{"formula": "BaInNiO₄", "sg": "R3̄, no. 148", "xc": "r2SCAN+U", "remark": "the magnetic order is undecided", "site magnetic moment (max.) [μB]": 1.68, "μ_0M [T]": 0.13, "min(E_non-FM) − E_FM [meV per magnetic atom]": 0.0}
{"formula": "AgAlCrTaVW", "sg": "P4mm, no. 99", "xc": "r2SCAN", "site magnetic moment (max.) [μB]": 3.37, "μ_0M [T]": 0.00, "unsigned degree of spin polarisation at E_F [%]": 0.00}
{"formula": "YCoTiI7", "sg": "C2/m", "xc": "r2SCAN+U+rVV10", "remark": "the magnetic order is undecided", "site magnetic moment (max.) [μB]": 2.62, "μ_0M [T]": 0.03, "min(E_non-FM) − E_FM [meV per magnetic atom]": -20}
{"formula": "Y3Ni2Al3O12", "sg": "Ia-3d", "xc": "r2SCAN", "site magnetic moment (max.) [μB]": 2.06, "μ_0M [T]": 0.31}
{"formula": "MnRuF5", "sg": "P-1", "xc": "r2SCAN+U", "site magnetic moment (max.) [μB]": 4.17, "μ_0M [T]": 0.00, "min(E_non-FM) − E_FM [meV per magnetic atom]": -8.3}
{"formula": "Li₃NbO₃", "sg": "R3̄, no. 148", "xc": "r2SCAN", "site magnetic moment (max.) [μB]": 0.20, "μ_0M [T]": 0.06}
{"formula": "Ca₃FeO₄", "sg": "Pmmm, no. 47", "xc": "r2SCAN", "site magnetic moment (max.) [μB]": 3.17, "μ_0M [T]": 0.00, "min(E_non-FM) − E_FM [meV per magnetic atom]": -142}
{"formula": "BiFFeMoO₆Pb", "sg": "Cc, no. 9", "xc": "r2SCAN+rVV10", "site magnetic moment (max.) [μB]": 3.77, "μ_0M [T]": 0.00, "min(E_non-FM) − E_FM [meV per magnetic atom]": -102}
{"formula": "Ca₃Sc", "sg": "P3̄, no. 147", "xc": "r2SCAN", "site magnetic moment (max.) [μB]": 0.64, "μ_0M [T]": 0.00, "unsigned degree of spin polarisation at E_F [%]": 0.00, "min(E_non-FM) − E_FM [meV per magnetic atom]": -10}
{"formula": "Co2GaTaS6", "sg": "P63/mmc", "xc": "r2SCAN+rVV10", "remark": "the magnetic order is undecided", "site magnetic moment (max.) [μB]": 2.05, "μ_0M [T]": 0.02, "unsigned degree of spin polarisation at E_F [%]": 13, "min(E_non-FM) − E_FM [meV per magnetic atom]": -2}
{"formula": "Cu₂O₅Ti", "sg": "P1, no. 1", "xc": "r2SCAN", "site magnetic moment (max.) [μB]": 0.59, "μ_0M [T]": 0.00, "unsigned degree of spin polarisation at E_F [%]": 0.00}
{"formula": "CoFeN₄Sr₄", "sg": "P4/mmm, no. 123", "xc": "r2SCAN", "site magnetic moment (max.) [μB]": 2.04, "μ_0M [T]": 0.00, "unsigned degree of spin polarisation at E_F [%]": 0.00, "min(E_non-FM) − E_FM [meV per magnetic atom]": -14}
{"formula": "CoS₂", "sg": "Pnnm, no. 58", "xc": "r2SCAN+rVV10", "site magnetic moment (max.) [μB]": 1.05, "μ_0M [T]": 0.27, "unsigned degree of spin polarisation at E_F [%]": 100, "min(E_non-FM) − E_FM [meV per magnetic atom]": 51, "experimental value": "CoS2 (cubic pyrite, Pa-3): saturation moment per atom = 0.3 μB; CoS2 (pyrite type, Pa-3): ordered moment = 0.882 μB (single crystal, for Co, 20 K, unpolarised neutron diffraction)"}
{"formula": "CrGaGe", "sg": "P4/nmm", "xc": "r2SCAN", "site magnetic moment (max.) [μB]": 2.62, "μ_0M [T]": 0.64, "unsigned degree of spin polarisation at E_F [%]": 22, "min(E_non-FM) − E_FM [meV per magnetic atom]": 13}
{"formula": "SiU₃", "sg": "P6₃/mmc, no. 194", "xc": "r2SCAN", "site magnetic moment (max.) [μB]": 0.78, "μ_0M [T]": 0.00, "unsigned degree of spin polarisation at E_F [%]": 0.00, "min(E_non-FM) − E_FM [meV per magnetic atom]": -5}
{"formula": "MoNiO₃", "sg": "Cmcm, no. 63", "xc": "r2SCAN", "site magnetic moment (max.) [μB]": 1.59, "μ_0M [T]": 0.00, "min(E_non-FM) − E_FM [meV per magnetic atom]": -80}